First-principles data

With PBEsol, we obtain for MgHgZnCdS4 (space group Pm) (remark: doubtful: it relaxed to a cell whose proportions differ from the given one's by over 8%) an enthalpy of formation of -0.8 eV/atom.

With HSE06, we obtain for Ti3SiC (space group Pnma) (remark: doubtful: it includes the strain energy of another functional's geometry) an enthalpy of formation of -0.9 eV/atom.

Calculations on RhAs (space group Pnma) with PBEsol yield an enthalpy of formation of -0.5 eV/atom.

With SevenNet-0 (machine-learned potential), we obtain for TiBiO4 (space group Cmcm) an enthalpy of formation of -2.0 eV/atom.

With AM05, we obtain for Na2CdSiSe2S2 (space group C2) an enthalpy of formation of -0.9 eV/atom.

Calculations on NiSi (space group C2/m) with PET-OMat-S (machine-learned potential) yield an enthalpy of formation of -0.4 eV/atom. In experiments on NiSi (Pnma), the formation enthalpy is -86.3 kJ/mol.

Calculations on Te4BiAs3Cl4 (space group Cm) with PET-MAD-S 1.6+D3(BJ) (machine-learned potential) yield an enthalpy of formation of -0.5 eV/atom.

With HSE06, we obtain for CoGeTe (space group Pbca) an enthalpy of formation of -0.1 eV/atom.

Calculations on a freestanding sheet of LaHBr2 (space group P6_3/mmc) (1 layer) with MACE-MPA-0+D3(BJ) (machine-learned potential) yield an enthalpy of formation of -1.8 eV/atom.

Calculations on HfNi4P2 (space group P4_2/mnm) with MACE-MPA-0 (machine-learned potential) yield an enthalpy of formation of -0.8 eV/atom.

With PET-MAD-S 1.6 (machine-learned potential), we obtain for NaLiB12C2 (space group Pm) an enthalpy of formation of -0.2 eV/atom.

With HSE06, we obtain for LaCo2Ga5 (space group Immm) (remark: doubtful: it includes the strain energy of another functional's geometry) an enthalpy of formation of -0.3 eV/atom.

Calculations on BaPtSi3 (space group I4mm) with HSE06 (remark: doubtful: it includes the strain energy of another functional's geometry) yield an enthalpy of formation of -0.7 eV/atom.

With HSE06, we obtain for MgWO4 (space group I4_1/a) an enthalpy of formation of -2.3 eV/atom. When MgWO4 (P2/c) is measured, the formation enthalpy is -345.2 kcal/mol (298 K).

With r²SCAN, we obtain for CoNi3Cu3 (space group Imm2) an enthalpy of formation of 0.1 eV/atom.

Calculations on Ti10Ga6N (space group P-31m) with WC (remark: doubtful: it includes the strain energy of another functional's geometry) yield an enthalpy of formation of -0.7 eV/atom.

Calculations on ordered Pt3Si0.25Ge0.75 (space group P-42m) with MS-B86bl (remark: doubtful: it includes the strain energy of another functional's geometry) yield an enthalpy of formation of -0.4 eV/atom.

With PBEsol, we obtain for ordered MnSi0.5Ge1.5 (space group Amm2) (remark: not the ground state) an enthalpy of formation of -0.1 eV/atom.

Calculations on MgCd3Zn2Se6 (space group Cm) with PBEsol yield an enthalpy of formation of -0.7 eV/atom.

Calculations on TiNbCN (space group I4_1md) with SevenNet-0 (machine-learned potential) yield an enthalpy of formation of -1.1 eV/atom.

With mBEEF, we obtain for InNbO3 (space group R-3) (remark: doubtful: it includes the strain energy of another functional's geometry) an enthalpy of formation of -2.3 eV/atom.

With PET-MAD-S 1.6 (machine-learned potential), we obtain for InGa4AlAs3N3 (space group P1) an enthalpy of formation of -0.4 eV/atom.

Calculations on Hf2VSnS8 (space group P2/m) with rVV10 yield an enthalpy of formation of -1.2 eV/atom.

With HSE06, we obtain for HfIrGa5 (space group P4/mmm) (remark: doubtful: it includes the strain energy of another functional's geometry) an enthalpy of formation of -0.5 eV/atom.

With HSE06, we obtain for Sr2Zn6In (space group P-3m1) an enthalpy of formation of -0.2 eV/atom.

With r²SCAN, we obtain for La2Pt2NiPd7 (space group C2/m) an enthalpy of formation of -0.6 eV/atom.

Calculations on HfPtPd2 (space group I4/mmm) with BEEF-vdW (remark: doubtful: it includes the strain energy of another functional's geometry) yield an enthalpy of formation of -0.8 eV/atom.

Calculations on Sr2InSn (space group Fm-3m) with HSE06 (remark: doubtful: it includes the strain energy of another functional's geometry) yield an enthalpy of formation of -0.5 eV/atom.

Calculations on Pd2Co2Ni2Ge3 (space group Amm2) with r²SCAN yield an enthalpy of formation of -0.2 eV/atom.

With PBEsol, we obtain for Mg6SiCTe2 (space group Fm-3m) an enthalpy of formation of -0.3 eV/atom.

Calculations on FePbO3 (space group R-3) with LDA (remark: doubtful) yield an enthalpy of formation of -1.5 eV/atom.

With HSE06, we obtain for HfZr2C3 (space group I4/mmm) (remark: doubtful: it includes the strain energy of another functional's geometry) an enthalpy of formation of -1.0 eV/atom.